compound; space group; case; theory; remark; result; measured
Sn3MgO4; -; 2D slab, ε_biax = +0.75% in plane; PBEsol; -; "mean distance to the nearest neighbour 2.096 Å; height between the outermost atoms 2.344 Å; longest distance from Sn to its first shell of neighbours 2.252 Å"; -
ordered Ge0.25Si0.75O2; Cmmm; -; TPSS; -; calculated smallest direct gap 3.780 eV; -
AgO; P42/mmc; -; RPBE; -; bulk modulus 88 GPa; -
Ag2CrO4; Cmcm; -; r2SCAN; -; lowest optical phonon at the zone centre (negative if imaginary) 32.27 cm⁻¹; -
ordered W0.5Mo0.5S1.5Se0.5; Cm; +0.75% (100) biaxial strain; PBE; -; mean electron mass 0.58 m_e; -
Fe4Co3Pd; P4/mmm; -; PBE; -; "density of states within about 0.2 eV of the Fermi level 0.867 states/eV per atom; spin polarisation near the Fermi level -66.21 %; largest spin moment on one atom 2.816 μB"; -
ZrWN2; P-6m2; -; LAK; doubtful: it includes the strain energy of another functional's geometry; energy of formation -0.92 eV/atom; -
ordered ZnSi0.25Ge0.75N2; P1; uniaxial strain ∥ [010]: -1.2%; PET-OMAD-S (machine-learned potential); -; volume 11.6 Å³/atom; -
Sc3BSn; Pm-3m; fixed Sc3BPb cell; MACE-MPA-0 (machine-learned potential); -; "shear modulus (Hill average) 55.89 GPa; Young's modulus (Hill average) 126.6 GPa; elastic constant C11 141.6 GPa; elastic constant C12 15.24 GPa; elastic constant C44 51.51 GPa; Poisson's ratio (Hill average) 0.132"; -
TaAs; I4_1md; -0.5% (001) biaxial strain; MACE-MPA-0 (machine-learned potential); without LO-TO splitting; top optical phonon 261 cm-1; unstrained TaAs (non-centrosymmetric body-centred tetragonal, I41md): highest zone-centre phonon = 260.9 cm⁻¹ (single crystal, 300 K, polarized Raman scattering)
CoPd2Fe; Cm; -; MACE-MPA-0 (machine-learned potential); without LO-TO splitting; top optical phonon 219 cm-1; -
ordered Sn0.5Ge0.5C3; P-42m; -; PET-OMat-S (machine-learned potential); -; "elastic constant C44 152.0 GPa; Poisson's ratio (Hill average) 0.237; Vickers hardness (empirical estimate) 20.89 GPa; longitudinal speed of sound in a polycrystal 8.395 km/s; transverse speed of sound in a polycrystal 4.927 km/s; elastic Debye temperature 765.3 K"; -
Bi2TiAlO6; P4/mmm; -; PBEsol+U; -; density of states within about 0.2 eV of the Fermi level 0.273 states/eV per atom; -
Ag4FeSbO6; C2/c; -; PBE+U; -; largest spin moment on one atom 4.270 μB; -
Sc3Ga3WO12; R3; fixed In3Ga3WO12 cell; LDA; doubtful; mean electron mass 3.37 m_e; -
Mn2NiHgAl4; Pmmm; -; PET-OMat-S (machine-learned potential); -; bulk modulus 117 GPa; -
MgCdAsCl; P-6m2; -; PET-OMAD-S (machine-learned potential); -; lowest optical phonon at the zone centre (negative if imaginary) 50.76 cm⁻¹; -
beta-Si3N4; -; +1.6% (11-20) biaxial strain; PBEsol; -; "lattice constant c 2.957 Å; density 3.117 g/cm³; mean distance to the nearest neighbour 1.743 Å; shortest distance from N to its first shell of neighbours 1.738 Å; longest distance from N to its first shell of neighbours 1.761 Å; strain normal to the (11-20) plane -1.188 %"; unstrained Si3N4 (β, P63/m): a = 7.604, c = 2.908 Å, density = 3200 kg/m³
FeMoPBi; Pm; -; PBE; -; "density of states within about 0.2 eV of the Fermi level 0.816 states/eV per atom; spin polarisation near the Fermi level -7.44 %; largest spin moment on one atom 1.247 μB"; -
CrTeMoO9; Amm2; -; PBE; -; volume 13.8 Å³/atom; -
ordered Sn0.25Ge0.5Si0.25O2; Pmmm; -0.75% (001) biaxial strain; PBE; -; "energy relative to the unstrained cell 2.538 meV/atom; mean in-plane stress, positive in tension -4.951 GPa"; -
ZrS2; -; 2D slab, ε_biax = +1% in plane; PBE; -; "mean distance to the nearest neighbour 2.579 Å; height between the outermost atoms 2.862 Å; shortest distance from Zr to its first shell of neighbours 2.579 Å; longest distance from Zr to its first shell of neighbours 2.579 Å"; -
Li3Cd; Fm-3m; +1.5% [111] uniaxial strain, lateral dimensions fixed; PBEsol; doubtful: the k-mesh, or the interpolation on it, may be too coarse; "density of states within about 0.2 eV of the Fermi level 0.449 states/eV per atom; mean Fermi velocity 7.758 10⁵ m/s"; -
18R-ZnS; R3m; +1% biaxial strain in the (0001) plane; PBE; -; "energy relative to the unstrained cell 1.592 meV/atom; mean in-plane stress, positive in tension 1.415 GPa"; -
GaAl5P3As3; P3m1; -; PBEsol; -; mean electron mass 0.36 m_e; -
SrBi2SnO6; R32; -; PW91; doubtful: it includes the strain energy of another functional's geometry; energy of formation -1.48 eV/atom; -
SmMo2Co10; Immm; -; PBE; -; "lattice constant a 4.679 Å; lattice constant b 8.448 Å; lattice constant c 8.462 Å"; -
ordered Si1.5Ge0.5C; Cm; -; PET-MAD-S 1.6 (machine-learned potential); -; "shear modulus (Hill average) 93.19 GPa; Young's modulus (Hill average) 232.7 GPa; Poisson's ratio (Hill average) 0.249; Vickers hardness (empirical estimate) 14.07 GPa; longitudinal speed of sound in a polycrystal 8.562 km/s; transverse speed of sound in a polycrystal 4.953 km/s"; -
CoPdCu; P-3m1; +1.5% (0001) biaxial strain; PBEsol; doubtful; mean in-plane stress, positive in tension 4.968 GPa; -
Li2ZnSnSe4; I-4; -1% (001) biaxial strain; PBE; -; strain normal to the (001) plane 1.186 %; -
ZrVN2; R-3m; P = 6 GPa; r2SCAN; -; volume 10.2 Å³/atom; -
CO2; P6_222; P = 12 GPa; r2SCAN; -; volume 7.7 Å³/atom; CO2 (Pa-3) at ambient pressure: volume = 14.82 Å³/atom (150 K, diffraction)